According to r2SCAN, orthorhombic ErSi (erbium monosilicide) (space group #63) has a volume of 20.8 Å³ per atom. Measurements on it find a volume of 20.49 Å³/atom (diffraction).
According to optB86b-vdW, rhombohedral CoCO3 (cobaltous carbonate) (space group #167) has a volume of 9.2 Å³ per atom. Measurements on it find a volume of 9.37 Å³/atom (diffraction).
According to PBE0, trogtalite (cobalt diselenide) has a volume of 17.8 Å³ per atom. Experiment gives it a volume of 16.76 Å³/atom (diffraction).
According to revPBE, Pb2Nb2O3(SeO3)4 (space group C2/c) has a volume of 17.5 Å³ per atom. Experiment gives it a volume of 15.45 Å³/atom (293 K, diffraction).
At the AM05 level, Ce7Ni3 (space group P63mc) shows a volume of 22.0 Å³ per atom.
According to MS2, rock-salt TiC (space group Fm-3m) has a volume of 10.1 Å³ per atom. When it is measured, the volume is 10.13 Å³/atom (diffraction).
At the vdW-DF-cx level, orthorhombic Cs2HgSn3Se8 (space group #19) shows a volume of 32.6 Å³ per atom. As measured, it has a volume of 33.20 Å³/atom (293 K, diffraction).
According to r2SCAN+D4, chalcopyrite cadmium tin diphosphide has a volume of 25.2 Å³ per atom.